DFT results

PBE0 run on chalcopyrite copper gallium sulfide (remark: the highest of several in any direction) finished: zone-centre longitudinal optic mode frequency = 399 cm⁻¹
r²SCAN+D4 run on Zn2Te3O8 (C2/c, No. 15) finished: average volume per atom = 14 Å3/atom [measured: volume 14.82 Å³/atom (diffraction)]
G0W0 and the Bethe-Salpeter equation, for the lowest exciton, which may be dark or indirect run on RbTbSe2 (R-3m), on the r2SCAN+rVV10 structure (remark: estimated for the indirect exciton, with the direct one at 3.93 eV; 4f levels left out) finished: theoretical optical (excitonic) gap = 3.16 eV
r²SCANh run on rhombohedral nickel subsulfide finished: spin contribution to the Ni magnetic moment = 0.00 μ_B
RPA run on rock-salt tantalum carbide, on the r2SCAN structure finished: enthalpy of formation = -0.7 eV per atom [measured: formation enthalpy -142 kJ/mol, or -0.736 eV/atom (298 K)]
r²SCAN run on skutterudite cobalt triarsenide finished: enthalpy of formation = -0.3 eV per atom
QSGW with the vertex run on Li2In2GeSe6 (Cc, No. 9), on the r2SCAN+rVV10 structure finished: theoretical band gap = 2.9 eV [measured: band gap 2.3 eV (powder)]
vdW-DF3-opt2 run on potassium iodide (Fm-3m, No. 225) finished: theoretical minimum direct band gap = 3.84 eV [measured: band gap 6.3 eV]
MS2 run on lutetium oxide (Ia-3, No. 206) finished: enthalpy of formation = -3.6 eV per atom [measured: formation enthalpy -452.8 kcal/mol (298 K, combustion calorimetry)]
r²SCAN+D3 run on NaCl-type rubidium bromide finished: average volume per atom = 40 Å3/atom [measured: volume 40.65 Å³/atom (diffraction)]
MS2 run on LiCrGe2O6 pyroxene finished: unit-cell parameter a = 9.546 angstrom, unit-cell edge length b = 8.726 angstrom, lattice parameter c = 5.343 angstrom, β angle = 102.99 deg [measured: a = 9.792, b = 8.715, c = 5.335 Å (monoclinic pyroxene, low-temperature, 2 K, neutron powder diffraction, on the paper's own axes)]
rev-vdW-DF2 run on ICl (P21/c) finished: unit-cell parameter a = 11.766 angstrom, unit-cell edge length b = 4.310 angstrom, lattice parameter c = 11.828 angstrom, β angle = 116.90 deg
BEEF-vdW run on LaNiC2 (Amm2) finished: unit-cell parameter a = 3.995 angstrom, unit-cell edge length b = 4.585 angstrom, lattice parameter c = 6.201 angstrom [measured: a = 3.96, b = 4.564, c = 6.203 Å (orthorhombic Amm2, powder XRD, on the paper's own axes)]
r²SCAN+D4 run on Ti2Ga (P63/mmc, No. 194) finished: average volume per atom = 16 Å3/atom [measured: volume 16.15 Å³/atom (diffraction)]
r²SCAN+rVV10 run on half-Heusler MnPtSn finished: average volume per atom = 20 Å3/atom [measured: volume 20.47 Å³/atom (diffraction)]
PBE+D3 run on monoclinic neodymium dititanate (P21, No. 4) finished: static dielectric constant = 39 [measured: static permittivity 36 (ceramic, microwave)]